DFT results

monoclinic palladium(II) chloride (C2/m) was studied in HSE06 hybrid DFT, where its theoretical band gap equals 2.22 eV.

triclinic Sm₄Fe₃TiO₁₂ (P-1) was studied in HSE06 hybrid DFT (remark: 4f levels left out), where its theoretical band gap equals 1.72 eV.

Within DFT (PBE), LaBi2O4Cl (C2/c) is found to have a theoretical band gap of 2.80 eV. Experimentally, LaBi2O4Cl (P21/c) has a band gap of 2.79 eV (powder, optical absorption edge).

cubic Ti₂Ru₃RhSi₂ (Pn-3m) was studied in r2SCAN meta-GGA, where its theoretical band gap equals 0.00 eV.

Within HSE06 hybrid DFT, Cs2Te5 (Cmcm) is found to have a theoretical band gap of 1.07 eV.

Within HSE06 hybrid DFT, cubic lutetium oxyhydride (F-43m) is found to have a theoretical band gap of 5.04 eV.

Within r2SCAN meta-GGA, LaNi4Al (Cmmm) is found to have a theoretical band gap of 0.00 eV.

Within DD-RSH-CAM with spin-orbit coupling, Cs3Al2F9 (R3m) is found to have a theoretical band gap of 13.33 eV.

orthorhombic TaICl₃ (Immm) was studied in HSE06 hybrid DFT, where its theoretical band gap equals 2.15 eV.

LuZrNi2 (Amm2) was studied in r2SCAN meta-GGA, where its theoretical band gap equals 0.00 eV.

cubic Cs₃TaS₄ (P2₁3) was studied in DD-r2SCANH with spin-orbit coupling, where its theoretical band gap equals 5.13 eV.

monoclinic Pr₄N₂Se₃ (C2/c) was studied in r2SCAN meta-GGA (remark: 4f levels left out), where its theoretical band gap equals 1.66 eV.

Within DFT (PBE), LuRh3B (Pm-3m) is found to have a theoretical band gap of 0.00 eV.

BaAlPbH (P3m1) was studied in HSE06 hybrid DFT, where its theoretical band gap equals 0.78 eV.

CdC2O4 (P21/c) was studied in HSE06 hybrid DFT, where its theoretical band gap equals 5.13 eV.

orthorhombic Li₂Hg₄O₃ (Fmm2) was studied in r2SCAN meta-GGA, where its theoretical band gap equals 1.65 eV.

orthorhombic LiCaBi (Pnma) was studied in r2SCANh, where its theoretical band gap equals 1.33 eV.

Within HSE06 hybrid DFT, trigonal LiZrAsS (P3m1) is found to have a theoretical band gap of 0.68 eV.

Within r2SCAN+U, monoclinic nickel oxyhydroxide (P2₁) is found to have a theoretical band gap of 0.00 eV. As measured, NiO(OH) (phase not stated) has an optical gap of 1.75 eV (approximate, n-type, charged electrode material, optical absorption).

Within HSE06 hybrid DFT, monoclinic Na₃Ag₂Cu(CN)₆ (C2/m) is found to have a theoretical band gap of 3.54 eV.

Within r2SCAN+U+rVV10, triclinic TlMnO(OH)₃ (P1) is found to have a theoretical band gap of 1.33 eV.

monoclinic Cs₄Hf₃Se₁₄ (C2/c) was studied in HSE06 hybrid DFT, where its theoretical band gap equals 2.48 eV.

monoclinic PdGa₂I₈ (C2/m) was studied in HSE06 hybrid DFT, where its theoretical band gap equals 1.85 eV.

orthorhombic BaSmCuS₃ (Cmcm) was studied in HSE06 hybrid DFT (remark: 4f levels left out), where its theoretical band gap equals 2.10 eV.

RbCaHfF7 (Cmcm) was studied in HSE06 hybrid DFT, where its theoretical band gap equals 8.79 eV.

Within HSE06 hybrid DFT, tetragonal SrLa₂Se₄ (I-42d) is found to have a theoretical band gap of 2.64 eV.

Rb3Co3F14 (P-1) was studied in r2SCAN+U, where its theoretical band gap equals 2.23 eV.

Within HSE06 with spin-orbit coupling, imiterite (Ag₂HgS₂) (P2₁/c) is found to have a theoretical band gap of 1.45 eV.

Within DD-r2SCANH with spin-orbit coupling, orthorhombic CsTlHfO₃ (Cmcm) is found to have a theoretical band gap of 5.07 eV.

rhombohedral platinum trifluoride (R-3) was studied in r2SCAN meta-GGA, where its theoretical band gap equals 1.22 eV.

orthorhombic Ba₂ZnO₃ (Cmcm) was studied in HSE06 hybrid DFT, where its theoretical band gap equals 4.38 eV.

trigonal LiTi₂Pt₃As₃ (P3m1) was studied in r2SCAN meta-GGA, where its theoretical band gap equals 0.00 eV.